How well do first-principles methods describe Zr3Fe (Cmcm)?

Volume
- calculated, DFT-PBEsol: 19.16 Å³/atom
- calculated, DFT-r2SCAN: 19.93 Å³/atom
- calculated, EAM (force field): 19.18 Å³/atom
- calculated, DFT-PBE: 19.97 Å³/atom
- calculated, SevenNet-0 (machine-learned potential): 20.05 Å³/atom
- calculated, MACE-MPA-0 (machine-learned potential): 19.9 Å³/atom
- experiment: 20.09 Å³/atom (diffraction)